Simulation summary

r2SCAN+rVV10 gives YInMo3O8 in R-3m a heat of formation of -2.3 eV per atom. r2SCAN+U gives iron chromium oxide (FeCrO$_3$) in Pnma a largest local moment of 3.70 μB, a saturation magnetization of 0.00 T and a ferromagnetic stabilization energy relative to the lowest competing magnetic order of -152 meV per magnetic atom. r²SCAN gives a (110)-oriented surface of scandium iridium tin boride (ScIr$_6$SnB) in F$\bar{4}$3m a surface energy of 2.4 J/m^2. r²SCAN gives indium molybdenum nitride (InMo$_3$N$_5$) in P31m a ρ$_{calc}$ of 7.83 g/cc, an E$_{hull}$ (compound itself excluded from the hull) of 82 meV/atom, an E$_{coh}$ per atom of 5.18 eV per atom and a density of states at the Fermi level of 0.11 per eV per atom. r2SCAN+U+rVV10 predicts that TiN$_2$O$_6$ in P$\bar{1}$ has a computed E$_g$ of 1.6 eV. r2SCAN+rVV10 predicts that SrHfS4 in P21 has a net spin moment of 0.0 μ_B/atom. r²SCAN gives intermetallic TiV$_5$Ga$_2$ in R3m a ρ$_{calc}$ of 6.39 g/cc, an E$_{hull}$ (compound itself excluded from the hull) of 38 meV/atom, an E$_{coh}$ per atom of 4.47 eV per atom and a density of states at the Fermi level of 0.42 per eV per atom. the RPA on the bulk modulus (on r2SCAN's orbitals) gives tantalum tungsten carbide (TaW$_4$C$_5$) in Amm2 a B$_0$ (RPA) of 379 GPa. r2SCAN+U gives Mn2O(PO4) in C2/c a bulk modulus B of 137 GPa. When SrSn4 (Cmcm) is measured, the band gap is 0 eV (a metal, no gap). r2SCAN+rVV10 gives intermetallic SrSn$_4$ in R$\bar{3}$m (spin polarisation off) a computed E$_g$ of 0.0 eV. r²SCAN gives the (10-10) surface of MgTi2Se3 in P63/mmc a surface energy of 0.6 J/m^2. r2SCAN+rVV10 predicts that iron germanide (Fe$_3$Ge) in I4/mmm has a heat of formation of 0.0 eV per atom. r²SCAN gives YInTiO5 in Pnma a ρ$_{calc}$ of 5.60 g/cc, an E$_{hull}$ (compound itself excluded from the hull) of 12 meV/atom and an E$_{coh}$ per atom of 6.25 eV per atom. r²SCAN predicts that a (14$\bar{1}$)-oriented surface of silver fluoride (Ag$_3$F$_8$) in P2$_1$/c has a surface energy of 0.3 J/m^2. r²SCAN predicts that intermetallic Ta$_{24}$Os$_5$Au$_3$ in Im$\bar{3}$ has a heat of formation of -0.3 eV per atom. r²SCAN gives terbium titanium vanadium nitride (TbTiVN$_4$) in P2$_1$/c a heat of formation of -1.5 eV per atom.